Simulation summary

Crystal	Space group	Functional	Result	measured
CuBS2	P21/c	GGA-PBE	calculated band gap 1.51 eV	CuBS2 (I-42d): optical gap = 3.61 eV (at an unstated temperature, by diffuse reflectance, on a powder)
triclinic Cs₂Cd₃Nb₂S₉ (cesium cadmium niobium sulfide)	P1	r²SCAN	energy of formation -1.08 eV per atom	-
ErScPt2	Fm-3m	GGA-PBE	density 12.86 g/cm³; energy above competing phases 53 meV/atom; states at Fermi level 0.57 per eV per atom	-
orthorhombic KBaSb (potassium barium antimonide)	Pnma	r²SCAN	volume 41.2 Å³ per atom	-
triclinic NaCoS₂ (sodium cobalt sulfide)	P1̄	r²SCAN	largest atomic moment 2.19 μB; magnetisation 0.00 T; lead of parallel spins over the best other order -93 meV per magnetic atom	-
tetragonal Sr₂PtN₂ (strontium platinum nitride)	I4/mmm	r²SCAN	energy of formation -0.76 eV per atom	-
ZnNiTe	F-43m	HSE06 with spin-orbit coupling	narrowing of HSE06's band gap by spin-orbit coupling 0.00 eV	-
triclinic ordered Na₀.₅Li₀.₅BeN	P1̄	r²SCAN+rVV10	net moment 0.00 μB per atom	-